How well do first-principles methods describe NbMn2 (P63/mmc)?

Formation energy. Calculations give -0.146 eV/atom with DFT-PBEsol, 0.159 eV/atom with DFT-HSE06, 0.131 eV/atom with PBE0, -0.196 eV/atom with vdW-DF-cx, -0.194 eV/atom with vdW-DF3-opt2, -0.063 eV/atom with r2SCAN+D3, -0.074 eV/atom with PET-OMATPES (a learned potential that was trained on r2SCAN), at its own relaxed structure and not DFT's, -0.123 eV/atom with BLYP, -0.055 eV/atom with DFT-r2SCAN, 0.15 eV/atom with r2SCAN0, -0.19 eV/atom with PET-OMat-S (machine-learned potential), -0.163 eV/atom with MACE-MPA-0 (a learned potential that was trained on PBE), at its own relaxed structure and not DFT's, -0.146 eV/atom with DFT-PBE and -0.162 eV/atom with vdW-DF2. Experiment gives -45.2 kJ/mol, or -0.156 eV per atom (formation enthalpy, at 298 K, by drop calorimetry) and -45.04 kJ/mol, or -0.1556 eV/atom (formation enthalpy, C14 Laves, MgZn2-type, 298 K, drop isoperibolic calorimetry in Ni bath).

Lattice constant c. Calculations give 7.82 Å with vdW-DF-cx, 8.046 Å with DFT-r2SCAN, 8.008 Å with SCAN, 7.735 Å with DFT (LDA), 7.814 Å with revPBE+D3, 7.992 Å with RPBE, 7.893 Å with DFT-PBE, 7.858 Å with rev-vdW-DF2, 7.906 Å with optB88-vdW, 7.792 Å with DFT-PBEsol, 7.964 Å with BEEF-vdW, 8.03 Å with BLYP, 7.999 Å with r2SCAN+D3 and 7.847 Å with vdW-DF3-opt2. Experiment gives 7.98 Å (C14), 7.97 Å (C14), 7.969 Å (MgZn2 type (C14)) and 7.96 Å (MgZn2 type (C14)).

Lattice constant a. Calculations give 4.755 Å with revPBE+D3, 4.753 Å with DFT-PBEsol, 5.028 Å with DFT-r2SCAN, 4.998 Å with SCAN, 4.808 Å with DFT-PBE, 4.873 Å with BLYP, 4.836 Å with rVV10, 4.86 Å with RPBE, 4.845 Å with BEEF-vdW, 5.002 Å with r2SCAN+rVV10, 4.714 Å with DFT (LDA), 4.799 Å with optB88-vdW, 4.761 Å with vdW-DF-cx and 5.012 Å with r2SCAN+D4. In the lab it is 4.88 Å (C14 Laves, MgZn2-type, 100 K, single crystal XRD) and 4.87 Å (MgZn2 type (C14)).